crystal; space group; case; measured; functional; remark; result
TaRu5; P-62m; -; -; PBEsol+DMFT; -; "largest lasting magnetic moment of any d shell in the paramagnetic regime 0.136 μ_B; max. d-shell μ_inst 1.569 μ_B; effective mass enhancement 1.168"
AgGeP; R3m; -; -; mBJ; -; hole conductivity effective mass (directional harmonic mean) 0.402 m0
15R-zinc monosulfide; -; biaxially strained by +4.5% in the (0001) plane; unstrained ZnS (15-layer polytype, R3m): volume = 19.85 Å³/atom (diffraction); Stillinger-Weber (force field); -; cell volume per atom 20.6 Å³ per atom
C1 Hf6 O2; P-31m; -; -; DFT (r2SCAN); -; near-Fermi-level density of states (DOS, window half-width ≈ 0.2 eV) 0.667 states/eV per atom
Cd6 S5 Se1; R3m; -; -; Stillinger-Weber (force field); -; bulk modulus B 60 GPa
RbF2; I4/mmm; -; -; DFT (r2SCAN); -; "unit-cell parameter a 3.893 angstrom; cell length c 7.403 angstrom; mass density 3.654 g/cm3; average nearest-neighbor distance 2.218 angstrom; average distance d_avg from Rb to the 10 nearest atoms 2.882 angstrom"
Cu2Ga3; P-3m1; -; -; AM05; -; cell volume per atom 14.8 Å³ per atom
Nb2ZrTiS4Se4; C2/m; -; -; HSE06+D3(BJ); -; calculated bandgap 0.00 eV
BeZnO2; I-42d; +1% biaxial strain in the (100) plane; -; DFT-PBEsol; -; cell volume per atom 9.0 Å³ per atom
VSnS2Se2; P-3m1; -; -; optB86b-vdW+SOC; -; magnetic moment per atom 0.17 μB per atom
Bi1 La3 S3; C2/m; -; -; r²SCAN+D3(BJ)-ATM; -; hole conductivity effective mass (directional harmonic mean) 0.419 m0
Ag1 Ge2 S4 Y1; P2/m; -; -; DFT-PBEsol; -; Debye temperature from elastic constants 326.2 K
Au1 Cu1 V2; P4/mmm; -; -; DFT (r2SCAN); -; resistivity ρ at 300 K 24.9 μΩ·cm
InGa3P2Sb2; P3m1; -; -; hybrid DFT (HSE06); -; near-Fermi-level density of states (DOS, window half-width ≈ 0.2 eV) 0.019 states/eV per atom
full-Heusler MnCo2Sn; -; ε_[110] = -3%, uniaxial; -; hybrid DFT (HSE06); doubtful; "total energy per atom referenced to zero strain 8.053 meV atom⁻¹; uniaxial tensile stress (negative in compression) -5.317 GPa"
α-titanium; -; ε_[0001] = -1%, uniaxial; unstrained Ti (P63/mmc): band gap = 0 eV (a metal, no gap); hybrid DFT (HSE06); -; calculated bandgap 0.00 eV
Rb2PdO2; Immm; -; -; DFT-PBEsol; -; bulk modulus B 59 GPa
CoAlCu; I4mm; -; -; PBEsol+DMFT; -; "largest lasting magnetic moment of any d shell in the paramagnetic regime 0.185 μ_B; max. d-shell μ_inst 1.368 μ_B; effective mass enhancement 1.368"
Co3 N1 Pt1; Pm-3m; biaxially strained by +1% in the (001) plane; -; DFT-PBEsol; without LO-TO splitting; maximum zone-center phonon frequency (no LO-TO splitting) 610 cm-1
Bi1 N1 Y2; P4/nmm; -; -; rMS-RPBEl; -; near-Fermi-level density of states (DOS, window half-width ≈ 0.2 eV) 0.084 states/eV per atom
Y2BiO2; I4/mmm; -; -; DFT (r2SCAN); -; near-Fermi-level density of states (DOS, window half-width ≈ 0.2 eV) 0.116 states/eV per atom
K2RhO2F; P-3m1; -; -; DFT-PBEsol; without LO-TO splitting; maximum zone-center phonon frequency (no LO-TO splitting) 504 cm-1
delafossite PdCoO2; -; ε_[1-100] = -0.75%, uniaxial; unstrained PdCoO2 (delafossite, R-3m): band gap = 0 eV (metallic, no gap); hybrid DFT (HSE06); -; calculated bandgap 0.00 eV
Cl5 F1 Pb2; I4mm; -; -; DFT-PBEsol; doubtful: the cell and its end members may not have kept one structure; ΔH_mix relative to PbF3 (Fm-3m) and PbCl3 (Fm-3m) -8.372 meV atom⁻¹
Ag5 Ir2; C2/m; -; -; r²SCAN+SOC; -; near-Fermi-level density of states (DOS, window half-width ≈ 0.2 eV) 0.698 states/eV per atom
Cr1 Mo3 Zr2; R-3m; -; -; DFT-PBEsol; -; cell volume per atom 17.0 Å³ per atom
Pt2 Ta1 Zn1; Pmm2; -; -; hybrid DFT (HSE06); -; "near-Fermi-level density of states (DOS, window half-width ≈ 0.2 eV) 0.449 states/eV per atom; Fermi velocity averaged over the Fermi surface 5.432 10⁵ m/s"
Cr1 F6 Sr1; R-3m; -; -; DFT (r2SCAN); without LO-TO splitting; maximum zone-center phonon frequency (no LO-TO splitting) 634 cm-1
Rh2 Ru1 Ta1; P4/mmm; -; -; hybrid DFT (HSE06); -; cell volume per atom 14.3 Å³ per atom
As2 Bi2 Ga1 In3; Pmm2; with the lattice vectors of In3GaAs2Sb2; -; AM05; -; near-Fermi-level density of states (DOS, window half-width ≈ 0.2 eV) 0.051 states/eV per atom
Al1 Ga1 S2 Se1; Cm; -; -; DFT-PBEsol; -; "hole conductivity effective mass (directional harmonic mean) 0.966 m0; isotropic shear modulus μ (Hill approximation) 21.43 GPa; Hill-averaged Young's modulus 52.80 GPa; ν (Hill average) 0.232; v_L (polycrystal) 4.155 km s⁻¹"
Cs2 F6 Pd1; P-3m1; -; -; r²SCAN+D3(BJ)-ATM; -; static k value 5.7